First-principles data

crystal, symmetry, system, measured, theory, remark, result
MgCdZn2O4, P3m1, -, -, MACE-MPA-0 (machine-learned potential), -, formation energy -1.73 eV per atom
RuRh, P-3m1, -, -, SCAN, -, theoretical band gap 0.00 eV
Cd3P2, Pn-3m, -, volume 22.25 Å³/atom (diffraction), DFT (PBEsol), -, volume 23.6 Å³ per atom
CaSrSn2O6, P4/mmm, at 6 GPa, -, TPSS, -, mean electron effective mass 0.24 electron masses
Ge3C, P3m1, -, -, DFT (PBE), -, density 5.377 g/cm³; mean distance to the nearest neighbour 2.150 Å; lattice constant a 3.637 Å; lattice constant c 6.199 Å; mean distance from the C site to its 4 nearest neighbours 2.140 Å
LiAgF2, Pmn21, -, -, DFT (PBE), -, lattice constant a 3.143 Å; lattice constant b 6.800 Å; lattice constant c 5.092 Å; density 4.663 g/cm³; mean distance to the nearest neighbour 1.988 Å
CuPbO2, -, free-standing 2D crystal, -, DFT-LDA, -, density of states within about 0.2 eV of the Fermi level 0.222 states/eV per atom
Mg2Zn3Se5, R3m, -, -, r2SCAN meta-GGA, doubtful: it includes the strain energy of another functional's geometry, formation energy -1.08 eV per atom